Calculated properties

## MgO2 [Pa-3, #205], Br_O center, substituted fraction x = 1/32
DSH results
computed widest gap near the Fermi level: 5.993 eV
computed gap between filled and empty levels: 5.993 eV
net spin moment of the cell: 1 μB
largest spin moment on one atom: 0.677 μB
experiment: MgO2 (Pa-3): optical gap = 4.41 eV (nanostructure, UV-Vis absorption)

## MgZn2O3 [P-3m1, #164]
DD-r²SCANH results
computed widest gap near the Fermi level: 4.586 eV
computed gap between filled and empty levels: 4.586 eV
experiment: MgZn2O3 (alloy, P63mc): band gap = 3.99 eV (film, optical transmission)

## Rb2NbSeCl5 [I4mm, #107]
DFT (PBEsol) results
computed widest gap near the Fermi level: 1.421 eV
computed gap between filled and empty levels: 1.421 eV

## BaHSI [P63mc, #186]
LAK results
computed widest gap near the Fermi level: 4.210 eV
computed gap between filled and empty levels: 4.210 eV

## MgV2Cl6 [C2/m], neutral V vacancy, 27-atom cell
DFT (r2SCAN) results
remark: not the ground state
computed widest gap near the Fermi level: 1.855 eV
computed gap between filled and empty levels: 0.158 eV

## Hg2ZnO3 [Cmc21, #36], neutral V_Zn center, 36-atom simulation cell
r²SCAN0 results
computed widest gap near the Fermi level: 1.083 eV
computed gap between filled and empty levels: 1.083 eV
largest spin moment on one atom: 0.709 μB

## CaThBr6 [Pmma, #51]
RS-DDH results
computed widest gap near the Fermi level: 3.910 eV
computed gap between filled and empty levels: 3.910 eV

## chalcopyrite-type CuPN2, vanadium on the P site, substituted fraction x = 1/10
optB88-vdW results
computed widest gap near the Fermi level: 0.988 eV
computed gap between filled and empty levels: 0.988 eV

## 2H-SnS2 [P-3m1, #164], Cd_Sn center, substituted fraction x = 1/9
OFR2 results
computed widest gap near the Fermi level: 1.244 eV
computed gap between filled and empty levels: 0.000 eV
experiment: undoped SnS2 (P-3m1): band gap = 2.17 eV

## Ba2ZrGeO6 [Fm-3m, #225], Al_Ge center, substituted fraction x = 1/4
DFT (PBEsol) results
computed widest gap near the Fermi level: 3.863 eV
computed gap between filled and empty levels: 0.000 eV

## Zn2Sn2AsSb3 [C2]
hybrid DFT (HSE06) results
computed widest gap near the Fermi level: 0.424 eV
computed gap between filled and empty levels: 0.424 eV

## BiGaO3 [Pmc21], neutral O vacancy (site 1 of 3), 30-atom cell
HISS+SOC results
computed widest gap near the Fermi level: 2.128 eV
computed gap between filled and empty levels: 2.128 eV

## Sc3MoO6 [R-3]
DFT (PBEsol) results
computed widest gap near the Fermi level: 0.694 eV
computed gap between filled and empty levels: 0.694 eV

## rhombohedral BiAlO3, Se_Bi center, substituted fraction x = 1/8
TM results
computed widest gap near the Fermi level: 2.194 eV
computed gap between filled and empty levels: 0.000 eV

## CsCuCdSe2 [Cmme], Bi substituting for Se, 1 in 12
DFT (PBEsol) results
computed widest gap near the Fermi level: 1.006 eV
computed gap between filled and empty levels: 0.000 eV

## Ta2Ru3Si2 [R3m, #160]
DD-RSH-CAM results
computed widest gap near the Fermi level: 0.648 eV
computed gap between filled and empty levels: 0.648 eV